4BS (Pb₅SO₈), biaxially strained by +2% in the (001) plane by PET-OMAD-S (machine-learned potential) → strain energy E_s 2.053 meV/atom, mean biaxial stress (tension positive) 0.829 GPa
CrPd₂Zn₆ intermetallic in C2/m by vdW-DF-C09 → DOS near E_F (about ±0.2 eV) 0.372 states/eV per atom, spin polarization near E_F 16.30 %, highest spin moment of any atom 3.453 μB
cubic LaAlO3 in Pm-3m by LDA → atomic volume 10.5 Å^3/atom; vs experiment: volume 11.08 Å³/atom (diffraction)
C49 zirconium disilicide, under an applied pressure of 20 GPa by HSE06 → DOS near E_F (about ±0.2 eV) 0.139 states/eV per atom
sodium indium hydride Na₂InH₅ in P4/mmm by HSE06 → atomic volume 14.9 Å^3/atom
Nb₂CrFe₃ intermetallic in P6₃/mmc, +2.4% uniaxial strain parallel to [0001] by PBEsol → average transverse strain -0.646 %
BaPbO2 in P4/mmm, on the lattice of BaCaO2 by HISS → theoretical energy band gap 1.28 eV
GaSnBi in I4mm, +0.5% biaxial strain in the (100) plane by PET-OMAD-S (machine-learned potential) → atomic volume 25.0 Å^3/atom
La₂Pt₃Hg₃ intermetallic in Amm2 by LDA → DOS near E_F (about ±0.2 eV) 0.521 states/eV per atom
Pt₂Cu₃Al₅ intermetallic in P4/mmm, +3.6% uniaxial strain parallel to [110] by WC → DOS near E_F (about ±0.2 eV) 0.278 states/eV per atom
lanthanum yttrium silver oxide La₂YAg₃O₆ in C2/m by PBEsol → E_form -2.27 eV/atom
sodium scandium titanium selenide Na₂ScTiSe₄ in P2/m by SevenNet-0 (machine-learned potential) (remark: without LO-TO splitting) → highest phonon wavenumber at q = 0 (without LO–TO splitting) 238 1/cm